With GGA-PBEsol, we obtain for ordered Mg0.75Cd0.25O [Cmmm, No. 65] a conduction-band effective mass of 0.27 m_e.
Calculations on Ta8Au [I4/mmm, No. 139] with EAM (force field) yield a second-order elastic constant C44 of 75.62 GPa, a polycrystalline Poisson's ratio ν (Hill average) of 0.345, a polycrystalline longitudinal sound velocity of 3.936 km/s, a vt (polycrystal) of 1.912 km/s and a Debye temperature ΘD from the average sound velocity of 243.2 K.
With GGA-PBEsol, we obtain for Hf2Mo [Cmcm, No. 63] (uniaxial strain ∥ [010]: +1%) a mean density of states in a window of roughly ±0.2 eV centred on EF of 1.188 states/eV per atom, a total energy per atom referenced to zero strain of 0.826 meV atom⁻¹ and a σ (uniaxial, tension positive) of 1.217 GPa.
With PBE0+SOC, we obtain for Cd5SSe3Te [R3m, No. 160] (uniaxial strain ∥ [11-20]: +2.4%) a calculated energy band gap of 1.13 eV.
With WC, we obtain for yttrium monoaluminate (YAlO3) [R-3c, No. 167] (-1.2% equibiaxial strain in (0001)) a calculated minimum direct energy gap of 5.168 eV.
Calculations on rock-salt cadmium monoxide (uniaxial strain ∥ [001]: -0.8%) with HSE yield a calculated energy band gap of 0.87 eV. In the lab, unstrained CdO (rocksalt, Fm-3m) shows a band gap of 0.84 eV (300 K, indirect).
Calculations on YScAlN3 [P3m1, No. 156] (uniaxial strain ∥ [1-100]: -1.6%) with GGA-PBEsol yield a mean atomic volume of 11.2 A^3/atom.
With HSE, we obtain for TlLiCu2Br4 [I222, No. 23] a calculated minimum direct energy gap of 3.755 eV.
Calculations on Mo2SnPbO8 [P2_1, No. 4] with PET-OMAD-S (machine-learned potential) yield a bulk modulus B of 18 GPa.
Calculations on CdHfN2 [R-3m, No. 166] with r²SCAN yield an E_f of -0.93 eV/atom.
With GGA-PBEsol, we obtain for LuTiSbO6 [P312, No. 149] (remark: doubtful) a directionally averaged hole effective mass (harmonic mean) of 2.355 m_e.
With BLYP, we obtain for A15 V3Au (+1.6% equibiaxial strain in (110)) (remark: without LO-TO splitting) a highest phonon wavenumber at q = 0 (without LO–TO splitting) of 213 cm⁻¹.
Calculations on Ba2OsInO6 [Fm-3m, No. 225] with GGA-PBEsol (remark: not the ground state) yield a lowest Γ-point phonon frequency excluding acoustic modes (imaginary reported as negative) of -58.67 cm⁻¹.
With r²SCAN+rVV10, we obtain for MoPd3 [R-3m, No. 166] (under +2.25% shear between [1-100] and [11-20]) a mean density of states in a window of roughly ±0.2 eV centred on EF of 0.953 states/eV per atom, an avg. Fermi velocity vF of 4.188 10⁵ m/s, a total energy per atom referenced to zero strain of 1.246 meV atom⁻¹ and a τ_shear of 0.972 GPa.
With SevenNet-l3i5 (machine-learned potential), we obtain for body-centered tetragonal indium metal a mean atomic volume of 27.7 A^3/atom. In experiments on it, the volume is 25.49 Å³/atom (diffraction).
With HISS, we obtain for MnP-type nickel monosilicide [Pnma, No. 62] a calculated energy band gap of 0.00 eV. As measured, it has a band gap of 0 eV (metallic, no gap).
Calculations on MgPO3 [R-3, No. 148] with GGA-PBEsol (remark: without LO-TO splitting) yield a highest phonon wavenumber at q = 0 (without LO–TO splitting) of 733 cm⁻¹.
Calculations on CaLiLuIn [F-43m, No. 216] with optB86b-vdW yield a mean density of states in a window of roughly ±0.2 eV centred on EF of 0.619 states/eV per atom, an avg. Fermi velocity vF of 3.890 10⁵ m/s, an isotropic shear modulus μ (Hill approximation) of 27.60 GPa, a Hill-averaged Young's modulus of 67.80 GPa, a second-order elastic constant C11 of 62.48 GPa and a second-order elastic constant C12 of 31.09 GPa.
Calculations on BaCo2O6 [P-31m, No. 162] with GGA-PBEsol yield an E_f of -1.34 eV/atom.
Calculations on AgCd2GaS4 [I-42m, No. 121] with PET-OMat-S (machine-learned potential) yield a second-order elastic constant C44 of 24.88 GPa, a polycrystalline Poisson's ratio ν (Hill average) of 0.349, a polycrystalline longitudinal sound velocity of 4.193 km/s, a vt (polycrystal) of 2.019 km/s and a Debye temperature ΘD from the average sound velocity of 233.9 K.
Calculations on PbGaAlO4 [P4/nbm] with B3LYP yield a calculated minimum direct energy gap of 4.054 eV, an isotropic shear modulus μ (Hill approximation) of 26.73 GPa, a Hill-averaged Young's modulus of 70.82 GPa, a second-order elastic constant C11 of 102.9 GPa, a second-order elastic constant C12 of 39.84 GPa and a second-order elastic constant C13 of 21.73 GPa.
Calculations on AgAu2Cu9 [P-3m1, No. 164] with MACE-MPA-0 (machine-learned potential) yield a mean atomic volume of 13.6 A^3/atom.
Calculations on CaCdSe2 [R-3m, No. 166] with GGA-PBEsol yield a low-frequency dielectric constant of 19.4.
Calculations on MnPd2Sn [Fm-3m] with RPA@PBEsol (remark: doubtful: it includes the strain energy of another functional's geometry) yield an E_f of -0.57 eV/atom.
Calculations on SrLuAgSe3 [C2/m, No. 12] with PET-MAD-S 1.6 (machine-learned potential) yield a mean atomic volume of 25.6 A^3/atom.
With SCAN, we obtain for MnAlPb [Pnma, No. 62] a maximum atom-resolved spin moment of 3.703 μB.
Calculations on WZr4TiN6 [P4mm] with HSE yield a mean density of states in a window of roughly ±0.4 eV centred on EF of 0.358 states/eV per atom.
Calculations on SrAg5 [P6/mmm] with optB88-vdW yield a calculated energy band gap of 0.00 eV.
With OFR2, we obtain for YPd2Al [P6_3/mmc, No. 194] (at p = 9 GPa) a mean density of states in a window of roughly ±0.2 eV centred on EF of 0.540 states/eV per atom.
Calculations on Cs2LiAlF6 [P-3m1, No. 164] with r²SCAN yield an E_f of -3.46 eV/atom.
Calculations on calcium magnesium nitride (CaMg2N2) [P-3m1, No. 164] (uniaxial strain ∥ [0001]: -2.25%) with DD-RSH-CAM yield a calculated minimum direct energy gap of 3.666 eV. Experiment gives unstrained CaMg2N2 (P-3m1) a band gap of 3.25 eV (powder, optical reflectance).
With GGA-PBEsol, we obtain for Ir3Si [I4/mcm] an E_f of -0.40 eV/atom. When Ir3Si (I4/mcm) is measured, the formation enthalpy is -36.7 kcal/mol, or -0.398 eV/atom (298 K).